{"compound": "InGa2N3", "space_group": "Cmc21", "system": "Si substituting for Ga (site 2 of 2), 12.5% Si", "method": "PBE", "calculated width of the largest electronic gap close to EF [eV]": 0.563, "calculated energy of the lowest unoccupied state relative to the highest occupied state [eV]": 0.000}
{"compound": "anti-Ruddlesden-Popper Ca4Sb2O", "space_group": "I4/mmm", "system": "neutral Li interstitial, 35-atom cell", "method": "PBEsol", "calculated width of the largest electronic gap close to EF [eV]": 0.827, "calculated energy of the lowest unoccupied state relative to the highest occupied state [eV]": 0.000}
{"compound": "CdZn2S3", "space_group": "P3m1", "system": "neutral Zn vacancy (site 2 of 4), 36-atom cell", "method": "optB88-vdW", "calculated width of the largest electronic gap close to EF [eV]": 1.429, "calculated energy of the lowest unoccupied state relative to the highest occupied state [eV]": 0.000}
{"compound": "W2Mo2S3Se5", "space_group": "P3m1, No. 156", "system": "chromium incorporated on the tungsten sublattice (site 2 of 2), 12.5% Cr doping", "method": "PBE", "remark": "doubtful", "calculated width of the largest electronic gap close to EF [eV]": 0.635, "calculated energy of the lowest unoccupied state relative to the highest occupied state [eV]": 0.635}
{"compound": "potassium manganese selenide K6MnSe4", "space_group": "P6_3mc, No. 186", "system": "neutral selenium vacancy (7-fold site), 44-atom host supercell", "method": "PBEsol", "calculated width of the largest electronic gap close to EF [eV]": 0.843, "calculated energy of the lowest unoccupied state relative to the highest occupied state [eV]": 0.000}
{"compound": "sinoite (Si2N2O)", "system": "gallium incorporated on the silicon sublattice, site fraction 1/12", "method": "HSE06", "calculated width of the largest electronic gap close to EF [eV]": 5.624, "calculated energy of the lowest unoccupied state relative to the highest occupied state [eV]": 0.227, "net spin magnetic moment per cell [Bohr magnetons]": 0.998, "maximum site-projected spin moment [Bohr magnetons]": 0.227}
{"compound": "Mo2Se3Te", "space_group": "P3m1, No. 156", "system": "tungsten incorporated on the molybdenum sublattice (next to 6 Se), site fraction 1/8", "method": "HSE06@PBE", "calculated width of the largest electronic gap close to EF [eV]": 1.058, "calculated energy of the lowest unoccupied state relative to the highest occupied state [eV]": 1.058, "experimental value": "Mo2Se3Te (alloy, P63/mmc): optical gap = 1.42 eV (1 layer, photoluminescence peak)"}
{"compound": "HfZrSi2O8", "space_group": "I-4m2, No. 119", "system": "neutral silicon vacancy (site 2 of 2), 36-atom host supercell", "method": "PBEsol", "calculated width of the largest electronic gap close to EF [eV]": 3.652, "calculated energy of the lowest unoccupied state relative to the highest occupied state [eV]": 0.000}
{"compound": "TiO2-II", "space_group": "Pbcn", "system": "Cl substituting for O, 1 in 16", "method": "B3LYP", "calculated width of the largest electronic gap close to EF [eV]": 2.872, "calculated energy of the lowest unoccupied state relative to the highest occupied state [eV]": 1.333, "net spin magnetic moment per cell [Bohr magnetons]": 1, "maximum site-projected spin moment [Bohr magnetons]": 0.388, "experimental value": "TiO2 (Pbcn): band gap = 3.18 eV (powder, nanostructure, valence-loss EELS and UV-VIS diffuse reflectance)"}
{"compound": "magnesium zinc oxide MgZn3O4", "space_group": "P3m1, No. 156", "method": "HSEsol", "calculated width of the largest electronic gap close to EF [eV]": 2.766, "calculated energy of the lowest unoccupied state relative to the highest occupied state [eV]": 2.766, "experimental value": "Mg0.25Zn0.75O (alloy, wurtzite, P63mc): band gap = 3.8 eV (film, 300 K, optical absorption)"}
{"compound": "indium gallium sulfide InGaS3", "space_group": "Cm, No. 8", "system": "titanium incorporated on the gallium sublattice, 25% Ti doping", "method": "revPBE", "calculated width of the largest electronic gap close to EF [eV]": 0.749, "calculated energy of the lowest unoccupied state relative to the highest occupied state [eV]": 0.093, "experimental value": "undoped InGaS3 (P61): band gap = 2.73 eV (imaging spectroscopic ellipsometry)"}
{"compound": "NiAs-type BaO", "space_group": "P6_3/mmc, No. 194", "method": "HSE06+D4", "calculated width of the largest electronic gap close to EF [eV]": 3.806, "calculated energy of the lowest unoccupied state relative to the highest occupied state [eV]": 3.806, "experimental value": "BaO (phase not stated): band gap = 3.8 eV (123 to 303 K)"}
{"compound": "lithium tantalum niobium oxide Li2TaNbO6", "space_group": "R3, No. 146", "system": "tungsten incorporated on the tantalum sublattice, site fraction 1/4", "method": "PBEsol", "calculated width of the largest electronic gap close to EF [eV]": 2.747, "calculated energy of the lowest unoccupied state relative to the highest occupied state [eV]": 0.000}
{"compound": "WMo3S4Se4", "space_group": "P3m1, No. 156", "system": "tantalum incorporated on the molybdenum sublattice (site 1 of 3), site fraction 1/9", "method": "PBE+D3(BJ)", "calculated width of the largest electronic gap close to EF [eV]": 0.307, "calculated energy of the lowest unoccupied state relative to the highest occupied state [eV]": 0.000}
{"compound": "FeSi-type RuSi", "space_group": "P213", "method": "HSE06@PBE", "calculated width of the largest electronic gap close to EF [eV]": 0.553, "calculated energy of the lowest unoccupied state relative to the highest occupied state [eV]": 0.553, "experimental value": "band gap = 0.26 eV (electrical transport)"}
{"compound": "In2GaP3", "space_group": "P3m1", "method": "HSE06", "calculated width of the largest electronic gap close to EF [eV]": 1.475, "calculated energy of the lowest unoccupied state relative to the highest occupied state [eV]": 1.475}
{"compound": "nitratine (NaNO3)", "system": "chlorine incorporated on the oxygen sublattice, 4.17% Cl doping", "method": "HSE06@PBE", "remark": "doubtful", "calculated width of the largest electronic gap close to EF [eV]": 2.615}
{"compound": "ScInSi2O7", "space_group": "C2, No. 5", "system": "neutral silicon vacancy, 33-atom host supercell", "method": "r2SCAN", "calculated width of the largest electronic gap close to EF [eV]": 2.660, "calculated energy of the lowest unoccupied state relative to the highest occupied state [eV]": 0.682}
{"compound": "CuAu-ordered GaAlAs2", "method": "PW91", "calculated width of the largest electronic gap close to EF [eV]": 1.134, "calculated energy of the lowest unoccupied state relative to the highest occupied state [eV]": 1.134}
{"compound": "alpha-cristobalite SiO2", "system": "neutral oxygen self-interstitial, 24-atom host supercell", "method": "HSE06@PBE", "calculated width of the largest electronic gap close to EF [eV]": 6.901, "calculated energy of the lowest unoccupied state relative to the highest occupied state [eV]": 6.901, "experimental value": "undoped SiO2 (quartz, P3121): band gap = 9.0 eV (approximate)"}
{"compound": "cubic Mg2Ge", "method": "HSE06", "calculated width of the largest electronic gap close to EF [eV]": 0.567, "calculated energy of the lowest unoccupied state relative to the highest occupied state [eV]": 0.567, "experimental value": "band gap = 0.57 eV (0 K, indirect)"}
{"compound": "indium aluminum antimonide InAlSb2", "space_group": "Pmn2_1, No. 31", "method": "PBEsol", "calculated width of the largest electronic gap close to EF [eV]": 0.443, "calculated energy of the lowest unoccupied state relative to the highest occupied state [eV]": 0.443}
{"compound": "bismuth telluride Bi2Te3", "space_group": "R-3m, No. 166", "system": "neutral bismuth vacancy, 35-atom simulation cell, +1% equibiaxial strain parallel to (0001)", "method": "LDA", "calculated width of the largest electronic gap close to EF [eV]": 0.474, "calculated energy of the lowest unoccupied state relative to the highest occupied state [eV]": 0.000, "experimental value": "undoped Bi2Te3 (R-3m): band gap = 0.15 eV (0 K)"}
{"compound": "Sb6SSe2Te6", "space_group": "Cm, No. 8", "system": "neutral sulfur self-interstitial, 30-atom host supercell", "method": "PBE+D3(BJ)", "calculated width of the largest electronic gap close to EF [eV]": 0.203, "calculated energy of the lowest unoccupied state relative to the highest occupied state [eV]": 0.203}